Calculated properties

crystal & symmetry & case & experiment & functional & remark & calculated band gap [eV] \\
\hline
Mg$_2$CrSO$_8$ & Amm2 & - & - & AM05 & - & 2.62 \\
BaLiIn3 & I-4m2 & on the lattice of BaZnIn3 & - & OFR2 & - & 0.00 \\
BiSO & I4/mmm & - & - & DD-PBE0 & - & 0.99 \\
YBi$_3$O$_4$Se$_2$ & Amm2 & biaxial ε$_∥$ = +1%, (001) plane & - & HSE12s & - & 2.01 \\
In$_3$Al$_2$AsSb$_4$ & R3m & -1.5% (0001) biaxial strain, out-of-plane dimension fixed & - & B1WC & - & 0.45 \\
stannite copper zinc germanium selenide & - & under uniaxial strain of -3.6% in the [100] direction, other dimensions fixed & unstrained Cu2ZnGeSe4 (phase not stated): band gap 1.57 eV (300 K, direct, average or recommended value) & PBEsol0 & - & 1.64 \\
t-selenium & - & -0.75% [1$\bar{1}$00] uniaxial strain & unstrained Se (hexagonal, P3121): band gap 1.74 eV (300 K, direct) & DFT (LDA) & - & 1.17 \\
chalcostibite copper antimony disulfide & Pnma & pressure: 2 GPa & CuSbS2 (Pnma) at ambient pressure: band gap 1.5 eV (approximate) & DFT-HSE06 & - & 1.62 \\
GaSb$_3$Se$_4$Te$_2$ & R3m & biaxial ε$_∥$ = +0.8%, (0001) plane & - & DFT-HSE06 & - & 0.21 \\
Ga4NP2As & P-4m2 & - & - & DFT-r2SCAN & - & 0.64 \\
Mg3CdSe4 & Cmmm & - & - & mBJ & - & 1.79 \\
Ga4P3As & P3m1 & -0.5% biaxial strain in the (11-20) plane & GaP0.75As0.25 (alloy, F-43m): band gap 2.12 eV (300 K, indirect, single-crystal epitaxial film, optical measurement) & HISS & - & 2.12 \\
CaMgZnWO$_6$ & R3 & - & - & DD-r2SCANH & - & 5.56 \\
Cu2CdSnTe3S & Cm & - & - & r2SCAN+D3(BJ) & - & 0.20 \\
MgZn$_2$S$_3$ & P3m1 & pressure: 0.5 GPa & - & HSE12 & - & 3.96 \\
magnesium aluminate spinel & - & biaxial ε$_∥$ = -1.6%, (111) plane & - & SCAN0 & - & 8.58 \\
Cd5SnS4Se2 & P-3m1 & on the lattice of Pb5SnS4Se2 & - & HISS & - & 0.86 \\
Ba$_2$SrAl$_2$As$_4$ & C2/m & - & - & DFT-PBEsol & doubtful: the gap is so narrow that the bands may be crossed or inverted & 0.08 \\
NbPt$_4$ & I4/m & - & - & MS2 & - & 0.00 \\
γ-InSe & R3m & -3% uniaxial strain along [1-100], other dimensions held & unstrained InSe (layered bulk crystal, polytype not specified, R3m): band gap 1.35 eV (optical transmission) & HSE06+D3 & - & 1.47 \\
La$_3$Zn$_3$SiGe$_2$ & R32 & - & - & DFT-HSE06 & - & 0.00 \\
Ba2IrNiO6 & Fm-3m & +3% biaxial strain in the (001) plane & - & r2SCAN+rVV10 & - & 0.49 \\
Ca$_2$Sn$_3$Al & Cm & - & - & HSE12 & - & 0.00 \\
InAl$_3$Sb$_4$ & Cm & - & - & DFT-PBEsol & - & 0.90 \\